Simulation summary

DFT (PBEsol) predicts that wurtzite ZnTe (P6$_3$mc) has a Γ-point frequency of the computational cell's topmost phonon branch of 182.7 1/cm.
optB88-vdW predicts that CaAg$_3$Ga$_2$ (Cmmm) (biaxial ε$_∥$ = +2%, (001) plane) has a theoretical energy gap of 0.00 eV.
r2SCAN meta-GGA gives Ba2LuPO6 (Fm-3m) (+1.6% biaxial strain in the (001) plane, other dimensions held) a ΔE vs. the undeformed cell of 7.715 meV/atom and an average in-plane normal stress (+ tensile, − compressive) of 5.858 GPa.
r2SCAN meta-GGA predicts that BaFe2Si2N (I4/mmm) has a lowest q = 0 optical phonon frequency ν$_{opt}$ (minus sign if imaginary) of 137.8 1/cm.
HSE06 hybrid DFT predicts that Ca$_2$Ag$_3$Au (R$\bar{3}$m) (in the Ca$_2$Pd$_3$Au lattice) has a DOS within ~0.2 eV of E$_F$ of 0.474 states/eV per atom.
r2SCAN meta-GGA predicts that In$_3$AlP$_3$Bi (Cm) has an average of the 4 shortest interatomic distances from the Bi site of 2.806 angstrom.
r2SCAN meta-GGA gives CaAg$_2$In (I4/mmm) a DOS within ~0.4 eV of E$_F$ of 0.397 states/eV per atom.
DFT (PBEsol) predicts that ordered ZnS$_{0.2}$Te$_{0.8}$ (R3m) has an electron effective mass m* of 0.11 m₀.
HSE12s gives In$_4$AlP$_4$Bi (Imm2) (remark: doubtful) a theoretical energy gap of 0.24 eV.
AK13 predicts that BaPbTe$_2$ (R3m) has a reciprocal of the direction-averaged inverse hole effective mass of 0.808 m₀.
r2SCAN meta-GGA predicts that Rb$_2$NaCaF$_6$ (Fm$\bar{3}$m) has a lowest q = 0 optical phonon frequency ν$_{opt}$ (minus sign if imaginary) of -34.90 1/cm.
r2SCAN meta-GGA gives HfTiMoPt (I4/mmm) a V/N of 16.9 Å³ per atom.
DFT (PBEsol) gives ZnO (F-43m) a V/N of 11.8 Å³ per atom. In experiments on ZnO (P63mc), the volume is 11.80 Å³/atom (diffraction).
HSE06 hybrid DFT gives Cd$_6$Te$_5$Se (P31m) (remark: doubtful: it includes the strain energy of another functional's geometry) a ΔH$_{mix}$ relative to CdSe (P63mc) and CdTe (P63mc) of 5.065 meV/atom.
DFT-LDA predicts that K6OTe2 (Fm-3m) has a V/N of 30.4 Å³ per atom.
revTPSS predicts that TaNb$_2$Bi$_3$ (I4$_1$md) (remark: doubtful: it includes the strain energy of another functional's geometry) has an E$_f$ of 0.32 eV/atom.
r2SCAN meta-GGA gives ordered CdS$_{0.5}$Se$_{0.5}$ (P6$_3$mc) a lowest q = 0 optical phonon frequency ν$_{opt}$ (minus sign if imaginary) of 28.28 1/cm, a directionally averaged lattice thermal conductivity κ$_L$ at 300 K of 7.530 W/m-K, a basal-plane (⊥ c) lattice thermal conductivity at T = 300 K of 7.718 W/m-K, a κ$_{ph}$ ∥ c at 300 K of 7.153 W/m-K and a directionally averaged lattice thermal conductivity at 300 K without isotope scattering of 7.745 W/m-K.
SG4 gives Mg$_3$Ir$_2$RhSn$_3$ (P$\bar{6}$2m) a theoretical energy gap of 0.00 eV.
r2SCAN meta-GGA predicts that Co$_4$NiPtGa$_6$ (I4/mmm) has a lowest q = 0 optical phonon frequency ν$_{opt}$ (minus sign if imaginary) of 52.26 1/cm.
rVV10 predicts that ZrHf$_2$S$_2$Se$_4$ (P$\bar{3}$m1) has a C13 of 11.56 GPa, a C33 of 42.96 GPa, a C44 of 10.56 GPa and a ν$_{VRH}$ of 0.238.
HSE06 hybrid DFT predicts that Ag4Al3 (Immm) has a DOS within ~0.4 eV of E$_F$ of 0.228 states/eV per atom.
EV93 gives SnC$_7$ (P$\bar{4}$3m) (remark: doubtful) an electron effective mass m* of 0.47 m₀.
DFT (PBEsol) predicts that CoPtCu$_{10}$ (C2/m) has an E$_f$ of 0.02 eV/atom.
r2SCAN meta-GGA predicts that TaTi3C2N2 (I4/mmm) has a phonon contribution to the basal-plane electrical resistivity at 300 K of 20.67 μΩ cm, a phonon resistivity ρ$_{ph}$ parallel to c at T = 300 K of 20.85 μΩ cm, an electron-phonon coupling constant λ of 0.676 and an electronic MFP λ$_e$ (T = 300 K) of 4.424 nm.